First-principles data

We ran rVV10 on triclinic C8H10N2O6 (P1) (ε_[100] = -1.2%, uniaxial) and found that its cell volume per atom is 9.0 A^3/atom. Measurements on unstrained C8H10N2O6 (P1) find a volume of 9.63 Å³/atom (293 K, diffraction).

We ran SCAN on orthorhombic Al3 Rh4 Sc1 (Pmmm) (fixed ScRh4Ga3 cell) and found that its electronic DOS in a window of about ±0.2 eV centered on the Fermi energy is 0.275 states/eV per atom.

We ran HSE06 hybrid DFT on hexagonal Cu3 V1 (P63/mmc) (remark: not the ground state) and found that its theoretical energy band gap is 0.00 eV.

We ran CHGNet 0.3.0 (machine-learned potential) on C40 TiSi2 (P6222) and found that its cell volume per atom is 14.2 A^3/atom. Experiment gives TiSi2 (Fddd) a volume of 14.14 Å³/atom (diffraction).

We ran r²SCAN+D3(BJ) on orthorhombic Sc2 Te3 (Fmm2) and found that its enthalpy of formation is -1.41 eV atom⁻¹.

We ran DFT (PBEsol) on Sc5Co4Sn (P4/mmm) and found that its lowest optical phonon frequency at Γ (imaginary shown as negative) is 51.70 cm⁻¹.

When monoclinic Ni1 Si4 Ta2 Ti1 (Pm) is calculated with DFT (PBEsol), the cell volume per atom is 14.3 A^3/atom.

We ran DFT (PBEsol) on rhombohedral Hf3 Mo1 N3 (R3m) and found that its enthalpy of formation is -1.16 eV atom⁻¹.

When orthorhombic Mn1 Ni1 O8 Sb2 (Cmmm) is calculated with r2SCAN meta-GGA, the max. atomic spin moment m_s is 2.865 Bohr magnetons.

When C6H4S4 (P21/c) (at 6 GPa) is calculated with PBEsol+D3(BJ), the harmonic average of the effective mass of holes over crystal directions is 1.378 m_e.

When C6H12N4O8Ge (P-1) is calculated with rVV10, the lowest optical phonon frequency at Γ (imaginary shown as negative) is 29.11 cm⁻¹.

We ran PET-OMat-S (machine-learned potential) on monoclinic Sn2 Sr1 Zn2 (P21/m) and found that its cell volume per atom is 25.0 A^3/atom.

When Ca2TiRh3 (R-3m) is calculated with r2SCAN meta-GGA, the cell volume per atom is 18.3 A^3/atom.

When orthorhombic In2 Ni1 O4 (Imma) (fixed NiGa2O4 cell) is calculated with PBEsol+DMFT, the max. long-lived d moment (PM state) is 1.798 Bohr magnetons and the largest instantaneous d-electron local moment is 1.854 Bohr magnetons.

When tetragonal Al1 Se1 (I4/mmm) is calculated with MS0, the theoretical energy band gap is 0.73 eV.

When K2SiAsP (Ima2) (-1.6% uniaxial strain along [001]) is calculated with HSE06 hybrid DFT, the distance from arsenic to the furthest atom in its first coordination sphere is 2.371 Å and the average strain perpendicular to the loading direction is 0.338 %.